Calculated properties

formula  space group  case  theory  remark  result  observed
InGaAl2Sb3As  Cm  -  PET-OMat-S (machine-learned potential)  -  average volume per atom 29.9 A^3/atom  -
stannite CuZn2InS4  -  +0.8% uniaxial strain along [110]  PET-MAD-S 1.6 (machine-learned potential)  -  average volume per atom 20.5 A^3/atom  -
Ta3ZrC4  #187  -  rSCAN  doubtful: it includes the strain energy of another functional's geometry  formation energy per atom -0.70 eV per atom  -
HfMoVN3  #44  -  TM  -  average volume per atom 10.2 A^3/atom  -
BiSc2AlN4  #47  -  SevenNet-0 (machine-learned potential)  without LO-TO splitting  highest Γ-point phonon frequency 660 1/cm  -
InGaTe2  P4/mmm  at 6 GPa  r2SCAN  doubtful  mean magnitude of the group velocity on the Fermi surface 8.309 10⁵ m/s  -
B5N2P2As  #119  -1% uniaxial strain along [001]  HSE06  -  calculated smallest valence-to-conduction band gap at the same k-point 1.006 eV; energy difference ΔE with respect to the unstrained lattice 1.206 meV/atom; tension-positive uniaxial stress -4.195 GPa  -
AuInS2  #115  -  SOGGA  -  formation energy per atom -0.25 eV per atom  -
Na2Al2P2S  #12  -  LAK  doubtful: it includes the strain energy of another functional's geometry  formation energy per atom -0.91 eV per atom  -
Cu2ZnSiS2Se2  #42  -1% biaxial strain in the (001) plane  HSE06  without LO-TO splitting  highest Γ-point phonon frequency 483 1/cm  -
K2TlInBr4  P2/m  -  mTASK  doubtful  mh* (harmonic average over directions) 2.345 m₀  -
Si3GeO8  Pmmm  -  PBEsol  -  min. optical phonon freq. at Γ (imag. as negative) 191.8 1/cm  -
Pd2Te  #194  -  HSE06  -  average volume per atom 19.3 A^3/atom  -
Au2In2BiSb  #115  +2% biaxial strain in the (001) plane  SCAN+rVV10  -  average volume per atom 25.2 A^3/atom  -
Ba4N2HCl  #166  on the lattice of Sr4N2HCl  r2SCAN  without LO-TO splitting  highest Γ-point phonon frequency 947 1/cm  -
Hg2OS  Cm  on the lattice of Cd2OS  vdW-DF3-opt1  -  average DOS within approximately ±0.2 eV of the Fermi level 0.073 states/eV per atom  -
RbCdBiBr3Cl3  #1  -  PET-OMAD-S (machine-learned potential)  -  min. optical phonon freq. at Γ (imag. as negative) 21.37 1/cm  -
SrCaGe2Se4  #10  +2.4% biaxial strain in the (001) plane  DD-r2SCANH  -  calculated smallest valence-to-conduction band gap at the same k-point 2.009 eV  -
YTa2Rh3  P4/mmm  -  r2SCAN+SOC  -  average DOS within approximately ±0.2 eV of the Fermi level 0.911 states/eV per atom  -
NbTe2  #160  -  r2SCAN+rVV10  -  min. optical phonon freq. at Γ (imag. as negative) 100.0 1/cm  -
Ga3AlBAs5  #160  -  r2SCAN  -  min. optical phonon freq. at Γ (imag. as negative) 49.53 1/cm  -
SrZnSi2N4  #82  -  PET-OMAD-S+D3(BJ) (machine-learned potential)  -  average volume per atom 11.4 A^3/atom  -
CrNi2Pd  #123  -  PBEsol  -  average DOS within approximately ±0.2 eV of the Fermi level 1.174 states/eV per atom; mean magnitude of the group velocity on the Fermi surface 2.245 10⁵ m/s; spin polarization around the Fermi energy 76.00 %; isotropic shear modulus μ (Hill approximation) 105.2 GPa; E_VRH 270.6 GPa; single-crystal elastic constant C11 302.2 GPa  -
FePt  #129  -  MS-PBEl  doubtful: it relaxed to a cell whose proportions differ from the given one's by over 8%  formation energy per atom -0.19 eV per atom  FePt (P4/mmm): formation enthalpy = -45.9 kJ/mol (give or take 0.02)